Computed values

Mg2Sb2O7 in C2/m / HSEsol / bulk modulus 97 GPa
HfMoS3Te in P3m1, trigonal / HSEsol / calculated band gap 0.00 eV
beryllium selenide (BeSe) in P4/nmm, tetragonal / r2SCAN+D3(BJ) / calculated band gap 3.17 eV [measured: BeSe (F-43m): band gap = 4.2 eV]
Cu3NbSe3Te in R3m, rhombohedral / PET-OMAD-S+D3(BJ) (machine-learned potential) (remark: without LO-TO splitting) / highest zone-center phonon frequency 308 cm⁻¹
AgAuMg2 in P4/mmm, tetragonal / r2SCAN meta-GGA (remark: doubtful) / Drude plasma energy (in the basal plane) 8.349 eV
Bi3AsSe3Te3 in R3m, on the lattice of Bi3SbSe3Te3 / HSE06+D3(BJ) / calculated smallest direct gap 0.869 eV
MgNi in R-3m, rhombohedral / MS0 / density of states within about 0.2 eV of the Fermi level 0.731 states/eV per atom
V3Mn2Pd in P4/mmm / r2SCAN meta-GGA / volume 12.5 Å³ per atom
rock-salt indium(III) arsenide in Fm-3m, cubic, uniaxial strain ∥ [110]: -3% / GFN1-xTB (tight binding) / volume 19.5 Å³ per atom [measured: unstrained InAs (F-43m): volume = 27.79 Å³/atom (diffraction)]
RbLiBr2 in Immm, at 4.5 GPa / r2SCAN meta-GGA / lattice constant a 4.038 Å / lattice constant b 7.003 Å / lattice constant c 14.97 Å / density 3.958 g/cm³ / mean distance to the nearest neighbour 2.614 Å / shortest distance from Br to its first shell of neighbours 2.387 Å
Cl6In2LaRb in R3, rhombohedral, +1.6% biaxial strain parallel to (10-10), zero out-of-plane strain / r2SCAN+rVV10+SOC (remark: doubtful: it relaxed to a cell whose proportions differ from the given one's by over 8%) / energy relative to the unstrained cell 1.341 meV/atom / mean in-plane stress, positive in tension 0.396 GPa
L10 InMg / HSE06 hybrid DFT (remark: without LO-TO splitting) / highest zone-center phonon frequency 197 cm⁻¹
zirconium orthogermanate (ZrGeO4) in Cmmm, orthorhombic, biaxially strained by -3% in the (001) plane / r2SCAN meta-GGA / lattice constant a 6.327 Å / lattice constant b 6.477 Å / lattice constant c 3.132 Å / density 5.896 g/cm³ / mean distance to the nearest neighbour 1.909 Å / shortest distance from Zr to its first shell of neighbours 2.054 Å
BIn4P4Sb in R3m, rhombohedral, under an applied pressure of 3 GPa / SevenNet-l3i5 (machine-learned potential) (remark: doubtful: it relaxed to a cell whose proportions differ from the given one's by over 8%; without LO-TO splitting) / highest zone-center phonon frequency 487 cm⁻¹
Al2Au3Zn in P4/mmm, tetragonal / DFT (PBEsol) (remark: without LO-TO splitting) / highest zone-center phonon frequency 270 cm⁻¹
Ca2Sn3O8 in C2/m, at 15 GPa / vdW-DF-C09 / volume 12.6 Å³ per atom
Hg2AsI2 in P-1, at 4 GPa / HSE06+D3(BJ) / calculated band gap 1.47 eV
CaO2Sr in P4/mmm, tetragonal, under an applied pressure of 4 GPa / rigid-ion Morse (force field) (remark: without LO-TO splitting) / highest zone-center phonon frequency 523 cm⁻¹
FO4Rb3 in I4/mmm, tetragonal / SevenNet-l3i5 (machine-learned potential) / bulk modulus 19 GPa
BaSc2SrTe6 in Cm, monoclinic / optB88-vdW / formation energy -1.32 eV per atom
HfNbV4 in F-43m, cubic / r2SCAN meta-GGA / volume 15.6 Å³ per atom
Cd3SSeTe in C2221, orthorhombic / r2SCAN meta-GGA / volume 29.6 Å³ per atom
InGaAl3As5 in Imm2, on the lattice of InGaAl3P5 / HSE06 hybrid DFT / calculated smallest direct gap 1.894 eV
B2C2Mg in Pnnm, orthorhombic, shear strain of +3.6% between the [010] and [001] directions / r2SCAN+D3(BJ)-ATM / energy relative to the unstrained cell 2.558 meV/atom / shear stress 2.497 GPa